DFT results

Q: What does HSE06 give for tetragonal LiCuO (#138)?
A: The computed direct gap Eg^dir is 2.74 eV.

Q: What does r²SCAN give for triclinic Li4Pt5O12 (#2)?
A: The electronic part of the relative permittivity at the r²SCAN level is 5.41.

Task: estimate the r²SCAN result for rhombohedral Ba2LaSbO6 (#148).
Answer: computed band gap 4.90 eV

Q: What does r²SCAN give for triclinic NaLu2OF5 (#1)?
A: The B0 is 115 GPa.

Q: What does r²SCAN give for tetragonal LaCoGeH (#129)?
A: The theoretical density is 6.95 g/cm³ and the E_coh is 4.35 eV per atom.

Task: estimate the r2SCAN+U result for Cs3Fe3Ru2O12 (P1).
Answer: computed band gap 0.19 eV

Task: estimate the r²SCAN result for orthorhombic HfPdSb (#62).
Answer: shear modulus 24 GPa and elastic modulus 69 GPa

Q: What does r²SCAN give for tetragonal Li2BeIrO4 (#129)?
A: The highest magnetic moment on any atom is 1.13 μ_B, the μ0M is 0.00 T and the E(lowest non-FM order) − E(FM) is -47 meV per magnetic atom.

Q: What does r2SCAN0 give for coesite (SiO2) (#15)?
A: The net spin moment is 0.00 μB per atom.

Q: What does r2SCAN+rVV10 give for trigonal Li10Tl2S7 (#156)?
A: The theoretical density is 3.39 g/cm³, the ΔE vs. competing phases is 37 meV/atom and the E_coh is 3.46 eV per atom.

Q: What does HSE06 give for cubic K3TaSe4 (#217)?
A: The computed band gap is 2.84 eV.

Q: What does HSE06 with spin-orbit coupling give for tetragonal CuInTe2 (#122)?
A: The Eg (HSE06+SOC) is 0.93 eV, the energy separation between the VBM and the split-off band in HSE06 is 0.727 eV, the valence-band-edge spin splitting calculated with HSE06 is 0.000 meV, the HSE06 valence-band-edge Rashba constant is 0.11 eV Å, the spin splitting at the bottom of the conduction band with the HSE06 hybrid functional is 0.000 meV and the αR (CBM, HSE06) is 0.16 eV Å.
Experiment gives CuInTe2 (I-42d) a band gap of 0.95 eV.

Task: estimate the r2SCAN+rVV10 result for monoclinic Na3LaBr6 (#14).
Answer: net spin moment 0.00 μB per atom

Task: estimate the r2SCAN+U result for Zr2Mo2I5Cl9 (P1).
Answer: theoretical density 3.17 g/cm³

Task: estimate the r2SCAN+U result for orthorhombic LiNiVF7 (#20).
Answer: theoretical density 3.77 g/cm³ and ΔE vs. competing phases 38 meV/atom

Task: estimate the PBE, unrelaxed result for monoclinic Co2SnSe3S (#8).
Answer: mean altermagnetic splitting ⟨ΔE⟩ (GGA-PBE) 0.037 eV, largest altermagnetic band splitting calculated with PBE 0.17 eV and maximum local magnetic moment (PBE) 1.88 μ_B

Q: What does PBE give for Pr4O4Se3 (Amm2)?
A: The mean atomic volume is 20.9 Å^3/atom.
As measured, it has a volume of 20.11 Å³/atom (293 K, diffraction).

Task: estimate the r²SCAN result for hexagonal ordered Ta0.5Nb0.5C (#194).
Answer: mean atomic volume 11.2 Å^3/atom

Task: estimate the G₀W₀@r2SCAN result for orthorhombic KB2F7 (#29) (start: r²SCAN).
Answer: minimum over k of Ec(k) − Ev(k) in r2SCAN-based G0W0 14.10 eV and r2SCAN-based G0W0 direct–fundamental gap difference 0.01 eV

Q: What does r²SCAN give for monoclinic Ca2NiSn2 (#12)?
A: The theoretical density is 5.08 g/cm³, the ΔE vs. competing phases is 0 meV/atom, the E_coh is 3.67 eV per atom and the electronic DOS g(EF) is 0.48 per eV per atom.

Task: estimate the r2SCAN+U result for rhombohedral K6Ni7F21 (#148).
Answer: formation energy -2.57 eV per atom

Q: What does r²SCAN give for tetragonal Ba2ClF3 (#129)?
A: The mean atomic volume is 21.6 Å^3/atom.

Q: What does r2SCAN+rVV10 give for orthorhombic YCuS2 (#19)?
A: The formation energy is -1.56 eV per atom.

Task: estimate the PBE result for tetragonal Mo4AlB3 (#140).
Answer: net spin moment 0.00 μB per atom